Simulation summary

Al substituting for Si in TiSiN2O (space group Cc) (1 in 6) was studied in GGA-PBE, where its calculated largest gap near E_F equals 2.560 eV and its calculated energy gap between occupied and unoccupied states equals 0.000 eV.

Hf₃WO₈(100) surface (space group Cmmm) (3.4 Å thin film) was studied in GGA-PBE, where its mean nearest-neighbour distance equals 1.994 Å, its slab thickness between the outermost nuclei equals 2.585 Å and its shortest nearest-neighbor distance equals 1.929 Å.

Within r²SCAN, NiPt₃GeSi₃ (space group Pm) is found to have an E_form of -0.58 eV atom⁻¹.

The (100) surface of IrCu2Al3 (space group Cmmm) (4.2 Å film) was studied in GGA-PBE, where its work function Φ equals 4.81 eV.

Pb₂TiNbO₆ (space group P4/mmm) was studied in GGA-PBE, where its D(E) averaged from about 0.4 eV below to about 0.4 eV above E_F equals 0.243 states/eV per atom.

TiSiC₂ (space group P6₃mc) was studied in optB88-vdW (remark: doubtful), where its orientationally averaged effective hole mass (harmonic average) equals 1.583 m_e.

Ru₃Pt(111) surface (space group Pm-3m) (4.4 Å thin film) was studied in GGA-PBE, where its D(E) averaged from about 0.2 eV below to about 0.2 eV above E_F equals 1.510 states/eV per atom.

Within PBE+D3(BJ), MoSTe (space group R3m) is found to have an E_form of -0.59 eV atom⁻¹.

Within GGA-PBEsol, the (11-20) surface of TiNbC2 (space group R-3m) (4.6 Å film) is found to have a D(E) averaged from about 0.2 eV below to about 0.2 eV above E_F of 0.583 states/eV per atom.

In(Al) in delafossite AgAlO₂ (space group R-3m) (substitution level 1/7) was studied in GGA-PBEsol, where its calculated largest gap near E_F equals 1.302 eV and its calculated energy gap between occupied and unoccupied states equals 1.302 eV. In experiments on undoped AgAlO2 (3-layer polytype, R-3m), the band gap is 3.2 eV (powder, diffuse reflectance).

A sheet of SbAsO4 (space group P21/m) (2 layers) was studied in r2SCAN+D3(BJ), where its ionization energy equals 6.72 eV.

Within GGA-PBEsol, InAlO3 (space group R3c) is found to have a cell length a of 5.150 Å, a c-axis length of 13.34 Å, a ρ_calc of 6.172 g/cm3, a mean nearest-neighbour distance of 1.935 Å and a shortest nearest-neighbor distance of 1.893 Å.

Within GGA-PBE, SiGe₂N₄ (space group P2₁/m) is found to have a mean interatomic distance between germanium and its 4 nearest neighbouring atoms of 1.851 Å and a mean interatomic distance between silicon and its 4 nearest neighbouring atoms of 1.758 Å.

A free-standing 2D crystal of 1T-TaS₂ (1-layer) was studied in r2SCAN+D3(BJ), where its cleavage energy E_cl equals 0.46 J m-2.

The (110) surface of WAs2 (space group C2/m) (12.4 Å film) was studied in r²SCAN, where its work function Φ equals 4.89 eV.

Within PBE+D3(BJ), a neutral O interstitial in TiSnS4 (space group P3m1) (24-atom cell) is found to have a maximum host-atom displacement Δr_max of 0.813 Å.

Within r²SCAN, β-InGaO₃(001) surface (11.9 Å thin film) is found to have an ionization energy of 6.78 eV.

Within r²SCAN, CaMg₂Sb₂(0001) surface (space group P-3m1) (22.4 Å thin film) is found to have an electron affinity of 2.57 eV.

P substituting for Te in KBiTe2 (space group R-3m) (under -0.8% of biaxial strain in the (0001) plane, 1 in 14) was studied in HSE (remark: doubtful), where its total magnetic moment per cell equals 1 μB.

ZrSSe (space group P3m1) was studied in PBE+D3(BJ), where its calculated VBM–CBM gap equals 0.41 eV. When ZrSSe (alloy, P-3m1) is measured, the band gap is 1.32 eV (optical absorption).

Nb was studied in r²SCAN, where its D(E) averaged from about 0.2 eV below to about 0.2 eV above E_F equals 1.411 states/eV per atom and its Fermi velocity averaged over the Fermi surface equals 6.022 10⁵ m/s.

Within PBE+D3(BJ), wurtzite MgSe(11-20) surface (space group P6₃mc) (4.2 Å thin film) (remark: doubtful: it includes the strain energy of another functional's geometry) is found to have a surface energy per unit area of 0.54 J m-2.

Within PBE+U, MnO (space group R-3m) is found to have a maximum site-projected spin moment of 4.601 μB. In the lab, MnO (R-3m) shows an ordered moment of 4.7 μB (NaCl type, rhombohedrally distorted, for Mn).

Within HSE, GaSb(110) surface (11.0 Å thin film) is found to have a calculated VBM–CBM gap of 1.00 eV. In experiments on bulk GaSb (zincblende, F-43m), the band gap is 0.81 eV (4 K).

Within MACE-MPA-0 (machine-learned potential), Al₂S₃(0001) surface (space group R-3c) (10.9 Å thin film) is found to have a surface energy per unit area of 0.09 J m-2.

Within MACE-MPA-0+D3(BJ) (machine-learned potential), Te(Se)[0] (site 3 of 3) in ordered MoSe₁.₅Te₀.₅ (space group P3m1) (24-site supercell, all Δμ = 0 relative to the elemental phases) is found to have a defect formation energy of 0.69 eV.

Within GGA-PBE, V(Mo)[0] (next to 4 S and 2 Se) in a sheet of WMo₂S₂Se₄ (27-site supercell, all Δμ = 0 relative to the elemental phases) is found to have a defect formation energy of 6.25 eV.

V(Si)[0] in sinoite (Si₂N₂O) (30-site supercell, all Δμ = 0 relative to the elemental phases) was studied in RPBE (remark: doubtful: it includes the strain energy of another functional's geometry), where its defect formation energy equals 12.15 eV.

ordered In₀.₈Ga₀.₂Sb(010) surface (space group Cm) (7.0 Å thin film) was studied in PET-MAD-S 1.6 (machine-learned potential), where its surface energy per unit area equals 0.50 J m-2.

As(S) in SrCu₂S₂ (space group I4/mmm) (substitution level 1/10) was studied in GGA-PBEsol, where its calculated largest gap near E_F equals 0.680 eV and its calculated energy gap between occupied and unoccupied states equals 0.000 eV.

Within PBE+rVV10L, the (100) surface of ZrCuSiP (space group P4/nmm) (5.3 Å film) (remark: doubtful: it includes the strain energy of another functional's geometry) is found to have a surface energy per unit area of 2.11 J m-2.

Within GGA-PBEsol, Ti(Al) in ordered Ga₀.₅Al₀.₅As₀.₅Sb₀.₅ (space group P3m1) (substitution level 1/9) (remark: doubtful) is found to have a substitution energy of 0.95 eV.